Simulation summary

* D022 hafnium trialuminide (I4/mmm): r2SCAN+rVV10 V/N 17 Å^3/atom
* ZrMo (P4/nmm): r2SCAN V/N 19 Å^3/atom
* Al6PAs5 (C222): r2SCAN V/N 22 Å^3/atom
* K₂AlGaTe₄ (I4̄2m): HSE06 V/N 33 Å^3/atom
* ZrCo₂In (Immm): r2SCAN+rVV10 V/N 15 Å^3/atom
* beta-zirconium monosilicide: LDA V/N 17 Å^3/atom [experiment: volume = 17.49 Å³/atom (diffraction)]
* TiPSe (Immm): r2SCAN V/N 17 Å^3/atom
* L21 ScPd₂In: OFR2 V/N 17 Å^3/atom